Simulation summary

orthorhombic tantalum boride (Ta<sub>3</sub>B<sub>4</sub>) (Immm, no. 71) by r²SCAN -> formation enthalpy -0.83 eV/atom
cubic potassium boride (KB<sub>6</sub>) (Pm-3m, no. 221) by r²SCAN -> formation enthalpy -0.08 eV/atom
monoclinic K-Pt-Pb compound KPt<sub>2</sub>Pb<sub>2</sub> (C2/m, no. 12) by r²SCAN -> formation enthalpy -0.33 eV/atom
NdAu2Ge2 (I4/mmm) by r²SCAN -> formation enthalpy -0.58 eV/atom
orthorhombic strontium platinum oxide (Sr<sub>2</sub>PtO<sub>4</sub>) (Pbam, no. 55) by r²SCAN -> formation enthalpy -2.06 eV/atom
orthorhombic Zr-Ru-Pt compound Zr<sub>6</sub>Ru<sub>5</sub>Pt (Immm, no. 71) by r²SCAN -> formation enthalpy -0.73 eV/atom
monoclinic V-Co-Pt compound V<sub>2</sub>CoPt<sub>8</sub> (C2/m, no. 12) by r²SCAN -> formation enthalpy -0.37 eV/atom
tetragonal Fe-Ni-Pt-Cu compound Fe<sub>2</sub>NiPt<sub>4</sub>Cu (P4mm, no. 99) by r²SCAN -> formation enthalpy -0.25 eV/atom
Ni5Cu2Sb (I4/mmm) by r²SCAN -> formation enthalpy -0.02 eV/atom
rubidium potassium bromide RbK2Br3 (P-3m1) by r2SCAN+rVV10 -> formation enthalpy -1.98 eV/atom
monoclinic C<sub>2</sub>H<sub>10</sub>Cl<sub>4</sub>CuN<sub>2</sub> (P2<sub>1</sub>/c, no. 14) by r2SCAN+rVV10 -> formation enthalpy -0.55 eV/atom
orthorhombic Nb<sub>2</sub>Se<sub>2</sub>IBr (Imm2, no. 44) by r2SCAN+rVV10 -> formation enthalpy -1.00 eV/atom
orthorhombic Y-Co-Ga compound Y<sub>3</sub>Co<sub>2</sub>Ga<sub>9</sub> (Immm, no. 71) by r²SCAN -> formation enthalpy -0.54 eV/atom
Cr3Ga (P4/mmm) by r²SCAN -> formation enthalpy -0.04 eV/atom; vs expt.: Cr3Ga (Pm-3n): formation enthalpy = -47.1 kJ/mol (give or take 0.019, by high-temperature direct synthesis calorimetry)
rhombohedral Ti-V-Fe compound Ti<sub>3</sub>VFe<sub>8</sub> (R3m, no. 160) by r²SCAN -> formation enthalpy -0.15 eV/atom
monoclinic cerium yttrium actinium oxide (CeYAc<sub>2</sub>O<sub>6</sub>) (P2<sub>1</sub>/c, no. 14) by r2SCAN+U -> formation enthalpy -3.76 eV/atom